TiSnPt2S8 in C2/m, No. 12 (+0.8% uniaxial deformation along [001]) was studied in PET-OMAD-S+D3(BJ) (machine-learned potential), where its volume per atom equals 19.0 Å3/atom. ZrNi3Ge4 in Pm was studied in r2SCAN, where its volume per atom equals 15.0 Å3/atom. Within BLYP, Pb3SnSe2Te2 in P4/mmm, No. 123 (-0.75% uniaxial deformation along [110]) is found to have a volume per atom of 35.0 Å3/atom. BeMg6Te7 in R3, No. 146 was studied in PBEsol, where its volume per atom equals 31.4 Å3/atom. Within rVV10, VSn2S6 in R-3, No. 148 is found to have a volume per atom of 21.8 Å3/atom. As measured, Ta2SnO6 (Cc) has a volume of 12.85 Å³/atom (diffraction). Within MACE-MPA-0 (machine-learned potential), thoreaulite (Ta2SnO6) is found to have a volume per atom of 13.4 Å3/atom. Within vdW-DF2, CdSr2RhO5 in Immm is found to have a volume per atom of 15.6 Å3/atom. AuAlSiO4 in I-4 was studied in SevenNet-0+D3(BJ) (machine-learned potential), where its volume per atom equals 14.0 Å3/atom. Sn2As2Te5 in P-3m1 (-1.5% biaxial strain in the (0001) plane) was studied in r2SCAN+rVV10, where its volume per atom equals 29.4 Å3/atom. NaAgC2 in P42/mmc, No. 131 was studied in LDA, where its volume per atom equals 20.2 Å3/atom. As measured, unstrained Fe3Pt (Pm-3m) has a volume of 12.97 Å³/atom (diffraction). L12 Fe3Pt in Pm-3m, No. 221 (+1.5% uniaxial deformation along [110]) was studied in PBEsol, where its volume per atom equals 12.5 Å3/atom. Within PBEsol, AgAlIBr3 in P1, No. 1 is found to have a volume per atom of 34.0 Å3/atom.